* VNi2Al in P4/mmm, -1% biaxial strain in the (001) plane: HISS theoretical energy band gap 0.00 eV; vs measured: unstrained VNi2Al (Heusler, Fm-3m): band gap 0 eV (a metal, no gap)
* C₂LiO₆V in #148: r2SCAN heat of formation -1.95 eV/atom
* Li5RhO4 in C2/m: HSE12s theoretical energy band gap 2.29 eV
* antifluorite Cl₆K₂Re, uniaxial strain ∥ [001]: +3%: TASK (remark: not the ground state) total magnetic moment per atom 0.33 μB/atom
* Fe₃V in #223: PBEsol+SOC (remark: doubtful) total magnetic moment per atom 1.30 μB/atom
* Ge₃HfLa₂Rh₄ in #115: BEEF-vdW theoretical energy band gap 0.00 eV
* Ag3ZrSe4 in Pc: PBEsol ρ 5.978 g cm⁻³, average nearest-neighbor distance 2.522 angstrom, unit cell dimension a 7.267 angstrom, lattice constant b 8.306 angstrom, lattice constant c 7.048 angstrom, conventional unit cell angle β 107.4 deg
* ordered CdSe₀.₂Te₀.₈ in #82: PBEsol theoretical smallest direct gap 0.579 eV; vs measured: CdSe0.2Te0.8 (alloy, F-43m): band gap 1.43 eV (photoluminescence)
* Al₅Cu₃NiRh in #99: r2SCAN ρ 6.344 g cm⁻³, average nearest-neighbor distance 2.538 angstrom, unit cell dimension a 2.972 angstrom, lattice constant c 14.44 angstrom, avg. NN distance at the Rh site (14 neighbors) 2.732 angstrom
* C₁₀H₂₄N₂NiO₆ in #5, under 2 GPa: vdW-DF-cx theoretical energy band gap 1.47 eV
* C₂₆H₃₄N₄ in #2: r²SCAN+D3(BJ) (remark: doubtful: the cell isn't fully relaxed) hole conductivity effective mass (directional harmonic mean) 1.784 m0
* Al₄CoLa₂Ru₃ in #115: PBEsol (remark: without LO-TO splitting) highest phonon wavenumber at q = 0 (without LO–TO splitting) 388 cm-1